Calculated properties

K2NaGdF6 [Fm-3m] / r2SCAN / volume: 17.1 Å^3/atom
Mg(IO3)2 [P-3] / HSE06+D3 / volume: 13.3 Å^3/atom
GdFeC2 [Amm2] / r2SCAN / volume: 12.7 Å^3/atom
NaCuFe2S4 [P-1] / r2SCAN / volume: 19.8 Å^3/atom
MnOF2 [Cc] / r²SCAN+U / volume: 10.5 Å^3/atom
NiMn2O4Br [P4/nmm] / PBE / volume: 16.3 Å^3/atom
Sr3Cr2Re2O12 [R3m] / r2SCAN / volume: 12.1 Å^3/atom
CsFe2Cl7 [I4/mmm] / r²SCAN+U+rVV10 / volume: 23.9 Å^3/atom
Ba2BiH [P4/nmm] / r²SCAN+rVV10 / volume: 32.7 Å^3/atom
perovskite cerium tantalum nitride [Pnma] / r2SCAN / volume: 12.6 Å^3/atom
γ-sodium ferrite / PBE / volume: 14.2 Å^3/atom [experiment: NaFeO2 (Pna21): volume 13.60 Å³/atom (diffraction)]
SrLaNiO4 [I4mm] / r²SCAN+U / volume: 13.0 Å^3/atom